A Ge-for-Al substitution (GeAl) in In2GaAlP4 in No. 156 (on 1 of 4 sublattice sites) was studied in DFT-r2SCAN (remark: doubtful: the moment doesn't fit the electron count, so bands are partly filled on this k-mesh), where its net spin magnetization integrated over the cell equals 0.667 μ_B and its largest local magnetic moment (spin contribution) equals 0.093 μ_B. a (10-10)-oriented alpha-quartz silicon(IV) oxide surface in P3$_1$21, no. 152 (11.6 Å thick layer) was studied in DFT-r2SCAN, where its ionisation energy equals 7.63 eV. In the lab, SiO2 (amorphous) shows an ionisation energy of 9.4 eV. rhombohedral NbTaLi$_2$O$_6$ in R3, no. 146 was studied in LDA (VWN) (remark: doubtful: it includes the strain energy of another functional's geometry), where its excess enthalpy over a mechanical mixture of R-3 LiNbO$_3$ and R-3 LiTaO$_3$ equals 0.634 meV atom⁻¹. Within rev-vdW-DF2, a 2D sheet of rhombohedral C (carbon) in R-3m, no. 166 (1 ML) (remark: doubtful: differences from other cells or methods may come from unequal k-meshes, smearings or other settings; without LO-TO splitting) is found to have a highest optical phonon frequency at Γ of 1568 cm-1. A 2D sheet of γ-gallium monoselenide in R3m, no. 160 (1 ML) was studied in HSE06@PBE, where its ionisation energy equals 6.25 eV. As measured, GaSe (P-6m2) has an ionisation energy of 5.4 eV (ultraviolet photoemission in ultrahigh vacuum). Within DFT (LDA), a neutral Sn-on-Te antisite (next to 3 Pb and 3 Sn) in PbCdSnTe3 in P3m1 (24-atom cell, from the pure elements) (remark: doubtful) is found to have an E$_{form}$ of 1.30 eV. a (10-10)-oriented trigonal Nb$_2$N$_3$ surface in P-3m1, no. 164 (7.8 Å thick layer) was studied in DFT-PBEsol, where its calculated VBM–CBM gap equals 0.00 eV. Within SevenNet-l3i5 (machine-learned potential), a neutral Ga vacancy in In5GaAs5Sb in P3m1 (48-atom cell, from the pure elements) is found to have an E$_{form}$ of 2.03 eV. A (0001)-oriented film of NiPt$_2$ (parent-cubic {111} orientation, thickness of about 13 Å, with replacement of the outermost platinum by palladium) was studied in DFT-PBE, where its DOS within ~0.2 eV of E$_F$ equals 1.488 states/eV per atom, its spin polarisation of the electronic states near the Fermi level equals -62.24 % and its largest local magnetic moment (spin contribution) equals 0.959 μ_B. A (0001)-oriented film of Ti$_3$Hf (~9 Å thick, outermost Hf replaced by In) was studied in DFT (LDA) (remark: doubtful), where its WF equals 4.51 eV. The (11-20) surface of ZnSiN2 in P3m1 (9.1 Å film) was studied in PBE+D3 (remark: doubtful: it includes the strain energy of another functional's geometry), where its specific surface energy equals 1.30 J/m^2. a (001)-oriented monoclinic GeSiO$_4$ surface in P2$_1$/c, no. 14 (9.4 Å thick layer) was studied in DFT-PBEsol, where its electron affinity equals 4.59 eV.